Relaxed structures from a DFT study of interstitial Au in GaP (F-43m)

They can include metastable forms and reference structures, such as a clean host or a free molecule. Learned potentials proposed many of the starting structures, and made any amorphous part.

A periodic cell (AuGa27P27, net moment 1 μB), relaxed in DD-RSH-CAM:
55
Lattice="-8.178 0 8.178 0 8.178 8.178 -8.178 8.178 0" pbc="T T T"
Ga -5.512 2.861 2.717
Ga -8.204 5.511 2.727
Au -2.604 1.375 2.808
P -4.053 4.124 4.09
P -6.782 6.833 4.071
P -9.19 9.784 4.416
Ga -5.448 0.091 5.431
Ga -8.163 2.779 5.444
Ga -10.879 5.508 5.404
Ga -5.42 5.482 5.435
Ga -8.08 8.118 5.526
Ga -10.854 10.989 5.516
P -6.793 4.134 6.809
P -9.535 6.832 6.824
P -4.04 6.826 6.789
P -12.243 9.59 6.806
P -6.76 9.555 6.844
P -9.468 12.316 6.819
Ga -10.887 2.862 8.094
Ga -10.841 13.62 8.13
Ga -8.177 0.09 8.157
Ga -5.436 2.761 8.171
Ga -13.624 5.536 8.16
Ga -8.167 5.48 8.182
Ga -5.443 8.12 8.162
Ga -10.889 8.224 8.169
Ga -8.141 10.929 8.178
P -4.265 9.792 9.339
P -12.247 6.863 9.537
P -14.98 9.588 9.541
P -9.529 9.587 9.531
P -12.257 12.322 9.524
P -6.842 12.374 9.517
P -9.49 15 9.457
P -9.513 4.125 9.552
P -6.815 6.822 9.566
Ga -3.45 7.42 10.162
Ga -10.884 5.499 10.897
Ga -13.614 8.224 10.894
Ga -8.173 8.223 10.89
Ga -10.907 10.946 10.878
Ga -16.266 10.991 10.932
Ga -13.652 13.617 10.944
P -6.814 9.607 12.238
P -9.536 12.295 12.247
P -9.521 6.862 12.258
P -12.253 9.585 12.256
P -14.966 12.319 12.317
P -12.328 14.995 12.299
Ga -8.148 5.529 13.638
Ga -10.89 8.221 13.607
Ga -13.606 10.929 13.641
P -12.269 12.372 14.942
P -9.549 9.605 14.97
P -14.974 15.096 14.988

A periodic cell (AuGa27P27, charge -1), relaxed in DD-RSH-CAM:
55
Lattice="-8.178 0 8.178 0 8.178 8.178 -8.178 8.178 0" pbc="T T T"
Ga -5.49 2.861 2.715
Ga -8.215 5.545 2.698
Au -2.654 1.151 2.771
P -4.05 4.119 4.095
P -6.792 6.844 4.072
P -9.249 9.726 4.355
Ga -5.436 0.092 5.441
Ga -8.164 2.794 5.445
Ga -10.903 5.542 5.394
Ga -5.413 5.492 5.42
Ga -8.068 8.161 5.535
Ga -10.83 10.981 5.494
P -4.02 6.823 6.747
P -6.789 4.151 6.812
P -9.53 6.847 6.814
P -12.235 9.609 6.809
P -9.451 12.301 6.819
P -6.725 9.533 6.885
Ga -10.89 2.861 8.122
Ga -10.813 13.641 8.122
Ga -8.162 0.088 8.165
Ga -5.426 2.775 8.179
Ga -13.615 5.529 8.165
Ga -8.184 5.489 8.191
Ga -5.395 8.074 8.211
Ga -10.883 8.233 8.168
Ga -8.113 10.928 8.184
P -4.264 9.821 9.343
P -12.242 6.87 9.544
P -14.974 9.606 9.546
P -9.529 9.604 9.534
P -12.259 12.346 9.525
P -6.835 12.38 9.536
P -9.493 15.055 9.47
P -9.508 4.121 9.56
P -6.857 6.817 9.585
Ga -3.632 7.249 9.978
Ga -10.882 5.494 10.904
Ga -13.614 8.235 10.902
Ga -8.183 8.232 10.898
Ga -10.906 10.974 10.875
Ga -16.284 10.981 10.954
Ga -13.659 13.638 10.974
P -6.81 9.614 12.246
P -9.534 12.325 12.248
P -9.513 6.86 12.264
P -12.246 9.604 12.255
P -14.967 12.304 12.336
P -12.31 15.05 12.297
Ga -10.881 8.23 13.597
Ga -8.136 5.524 13.651
Ga -13.602 10.924 13.67
P -12.248 12.374 14.945
P -9.542 9.613 14.978
P -14.96 15.102 14.996

A periodic cell (AuGa27P27, net moment 1 μB), relaxed in DD-RSH-CAM with forces of up to 0.11 eV/Å left:
55
Lattice="-8.178 0 8.178 0 8.178 8.178 -8.178 8.178 0" pbc="T T T"
Ga -2.637 2.637 0.054
Ga -10.897 8.173 2.725
Ga -8.173 10.794 2.698
P -4.088 4.095 4.072
P -6.815 6.82 4.076
P -9.554 9.52 4.11
Ga -6.161 10.127 4.769
Ga -5.444 0.008 5.44
Ga -2.737 2.735 5.438
Ga -5.457 5.452 5.43
Ga -2.756 8.192 5.446
Ga -10.808 5.519 5.494
Ga -8.205 8.135 5.476
P -6.813 4.094 6.8
P -4.09 6.808 6.797
P -12.262 9.548 6.804
P -9.549 12.291 6.785
P -9.509 6.845 6.872
P -6.901 9.501 6.866
Ga -5.431 8.201 8.132
Ga -5.449 2.733 8.153
Ga -8.164 5.435 8.189
Ga -13.588 5.489 8.228
Ga -2.723 5.46 8.17
Ga -10.893 8.214 8.186
Ga -8.191 10.961 8.172
P -12.213 6.819 9.542
P -6.832 6.893 9.48
P -14.95 9.504 9.503
P -4.081 9.526 9.542
P -9.54 9.6 9.539
P -12.285 12.29 9.524
P -6.798 12.283 9.533
P -9.53 14.994 9.533
P -9.499 4.059 9.565
Ga -5.448 5.565 10.806
Ga -10.879 5.435 10.896
Ga -13.59 8.121 10.856
Ga -8.184 8.224 10.889
Ga -5.444 10.909 10.889
Ga -10.915 10.953 10.895
Ga -8.176 13.623 10.898
P -15.203 12.491 12.025
P -9.578 6.874 12.239
P -12.231 9.494 12.18
P -6.803 9.554 12.26
P -9.542 12.282 12.276
P -12.244 14.997 12.274
Ga -8.244 5.541 13.615
Ga -8.175 10.909 13.618
Au -13.43 12.301 13.551
P -9.517 9.513 14.971
P -14.963 14.981 14.985
P -11.953 12.454 15.284
Ga -16.333 16.336 16.333

A periodic cell (AuGa27P27, charge +3), relaxed in DD-RSH-CAM:
55
Lattice="-8.178 0 8.178 0 8.178 8.178 -8.178 8.178 0" pbc="T T T"
Ga -5.459 5.453 0.044
Ga -2.593 0.062 2.575
Ga -5.448 2.736 2.73
Ga -2.749 5.444 2.731
Ga -5.463 8.144 2.726
P -4.103 4.081 4.086
P -6.827 6.785 4.091
P -9.544 9.529 4.091
Ga -5.46 0.056 5.436
Ga -2.746 2.735 5.431
Ga -5.463 5.443 5.447
Ga -0.059 5.455 5.438
Ga -10.686 5.595 5.391
Ga -2.744 8.148 5.446
Ga -8.186 8.159 5.423
Ga -8.167 2.717 5.453
Ga -5.54 10.66 5.507
P -6.822 4.073 6.802
P -4.107 6.788 6.808
P -12.275 9.545 6.805
P -9.568 12.242 6.804
P -9.531 6.862 6.9
P -6.926 9.461 6.912
Ga -5.472 2.718 8.148
Ga -2.742 5.441 8.147
Ga -10.787 2.631 8.198
Ga -8.179 5.417 8.161
Ga -10.956 8.221 8.209
Ga -5.441 8.156 8.174
Ga -8.234 10.937 8.212
P -9.556 4.082 9.543
P -6.921 6.867 9.51
P -14.969 9.47 9.497
P -4.107 9.529 9.529
P -12.29 12.241 9.513
P -6.823 12.239 9.55
P -9.508 14.927 9.491
P -12.271 6.797 9.55
P -9.593 9.561 9.57
Ga -5.44 5.575 10.677
Ga -8.203 2.637 10.773
Ga -8.233 8.222 10.934
Ga -10.957 10.925 10.933
Ga -8.165 13.618 10.9
P -12.222 15.134 12.185
P -9.57 6.799 12.253
P -12.288 9.488 12.269
P -6.824 9.546 12.251
P -15.157 12.147 12.261
P -9.529 12.237 12.267
Au -13.096 13.069 13.111
P -9.514 9.473 14.954
P -14.966 14.941 14.95
P -12.293 12.121 15.157
Ga -16.321 16.308 16.302

A periodic cell (AuGa27P27, atomic moments summing to 0.5 μB), relaxed in r2SCAN:
55
Lattice="-8.178 0 8.178 0 8.178 8.178 -8.178 8.178 0" pbc="T T T"
Ga -2.632 2.678 0.068
Ga -2.715 0.026 2.727
Ga -5.433 2.77 2.714
Ga -8.163 5.481 2.716
Ga -8.153 10.857 2.724
P -4.073 4.132 4.077
P -6.805 6.858 4.069
P -9.539 9.546 4.105
Ga -6.164 10.145 4.727
Ga -5.428 0.049 5.446
Ga -8.16 2.769 5.442
Ga -2.715 2.769 5.434
Ga -5.452 5.491 5.425
Ga -10.815 5.541 5.478
Ga -8.2 8.162 5.483
P -6.801 4.131 6.805
P -4.087 6.845 6.795
P -12.241 9.589 6.807
P -9.538 12.331 6.787
P -9.512 6.867 6.859
P -6.887 9.529 6.85
Ga -5.433 8.233 8.132
Ga -8.149 0.031 8.16
Ga -5.437 2.768 8.155
Ga -13.581 5.544 8.242
Ga -8.155 5.479 8.189
Ga -2.711 5.507 8.166
Ga -10.872 8.252 8.187
Ga -8.174 10.992 8.16
P -12.2 6.867 9.548
P -6.819 6.92 9.493
P -14.951 9.554 9.514
P -9.526 9.645 9.538
P -4.078 9.558 9.544
P -12.272 12.332 9.518
P -6.788 12.314 9.53
P -9.518 15.034 9.533
P -9.483 4.099 9.574
Ga -5.435 5.59 10.819
Ga -10.867 5.482 10.903
Ga -13.574 8.17 10.855
Ga -8.175 8.264 10.888
Ga -10.905 10.994 10.887
P -15.161 12.535 12.077
P -9.571 6.925 12.246
P -12.217 9.537 12.176
P -6.792 9.587 12.262
P -9.528 12.312 12.27
P -12.239 15.03 12.275
Ga -8.241 5.595 13.624
Ga -10.933 8.24 13.63
Au -13.51 12.268 13.715
P -9.512 9.56 14.978
P -14.957 15.032 14.993
P -11.925 12.513 15.313
